Calculated properties

cubic CdLi2Pb (F-43m); LAK; E_f -0.2 eV per atom
CoAuC4 (R-3m); DFT (PBEsol); E_f 2.1 eV per atom
ζ-niobium pentoxide; r2SCAN meta-GGA (remark: doubtful: it includes the strain energy of another functional's geometry); E_f -2.9 eV per atom [expt.: Nb2O5 (phase not stated): formation enthalpy = -462.96 kcal/mol (298 K)]
orthorhombic CoFeNi2 (Pmm2); RPBE; E_f -0.1 eV per atom
Mn2In2Al (Cmce); DFT (PBE); E_f 0.0 eV per atom
trigonal CGaGeTa (P3m1); PET-OMat-S (machine-learned potential); E_f 0.5 eV per atom
hexagonal Co5Ru3 (P-6m2); PW91 (remark: doubtful: it includes the strain energy of another functional's geometry); E_f 0.1 eV per atom
Ti2SSe3 (P-3m1), P-3m1 order with 12% unlike pairs; PET-OMAD-S (machine-learned potential) (remark: doubtful: it includes the strain energy of another functional's geometry); E_f -1.2 eV per atom
VPt3 (Pm-3m); DFT-LDA (remark: doubtful: it includes the strain energy of another functional's geometry); E_f -0.4 eV per atom [expt.: VPt3 (I4/mmm): formation enthalpy = -110 kJ/mol (direct synthesis calorimetry at 1473 K)]
tetragonal Al2BiLaO6 (P4/nbm); PBEsol+D3(BJ) (remark: doubtful: it includes the strain energy of another functional's geometry); E_f -2.8 eV per atom
hexagonal AlSb3Sc2 (P-6m2); DFT (PBE); E_f -0.5 eV per atom
trigonal Cu2Ru3 (P-3m1); MACE-MPA-0 (machine-learned potential); E_f 0.8 eV per atom